DFT results

Ba₆Al₄(B₆O₁₃)(B₆O₁₄)(BO₃)₂ [P-1, triclinic] / HSEsol / formation energy from the elements: -2.93 eV atom⁻¹
scacchite (MnCl2) [R-3m] / vdW-DF3-opt2 / formation energy from the elements: -1.23 eV atom⁻¹ [experimental value: formation enthalpy -481.3 kJ/mol (298 K)]
Heusler Pd₂TiIn / r2SCAN meta-GGA / formation energy from the elements: -0.62 eV atom⁻¹
osmium sesquisilicide [Pbcn, orthorhombic] / RPBE / formation energy from the elements: -0.41 eV atom⁻¹ [experimental value: formation enthalpy -49.5 kcal/mol (298 K)]
mercurous sulfate [P2/c, monoclinic] / revPBE / formation energy from the elements: -0.79 eV atom⁻¹ [experimental value: formation enthalpy -743.1 kJ/mol (monoclinic, 298 K)]
langasite-type CTGS / r2SCAN+D4 / formation energy from the elements: -2.94 eV atom⁻¹
calcium metagermanate perovskite [Pnma, orthorhombic] / r2SCAN meta-GGA / formation energy from the elements: -2.47 eV atom⁻¹ [experimental value: CaGeO3 (P-1): formation enthalpy -1280 kJ/mol, or -2.66 eV/atom (298 K, thermochemical tables)]
orthorhombic strontium hafnate [Pnma, orthorhombic] / DFT-LDA / formation energy from the elements: -3.71 eV atom⁻¹ [experimental value: formation enthalpy -1784 kJ/mol (298 K, Kubaschewski's thermochemical tables)]